MN12-SX predicts that hexagonal hafnium diboride (-1.5% uniaxial strain along [11-20]) has a calculated band gap of 0.00 eV. In the lab, unstrained HfB2 (P6/mmm) shows a band gap of 0 eV (a metal, no gap).
rVV10 predicts that GeSn3S7Se [P3m1, No. 156] has a G_Hill of 19.34 GPa, a Young's modulus E in the Hill approximation of 49.37 GPa, a C11 of 110.0 GPa, a C12 of 36.77 GPa and a C13 of 17.57 GPa.
PBEsol predicts that SrRu2BGe2 [P4/mmm, No. 123] has a C33 of 195.2 GPa, a C44 of 65.47 GPa, a direction-averaged ω_p of 3.724 eV, a basal-plane Drude plasma energy ħω_p of 3.560 eV, a ħω_p,c of 4.032 eV and a direction-averaged ρλ of 17.80 10⁻¹⁶ Ω m².
r2SCAN gives calcium stannate [R-3, No. 148] a mean atomic volume of 13.5 A^3/atom. As measured, CaSnO3 (R-3) has a volume of 13.29 Å³/atom (diffraction).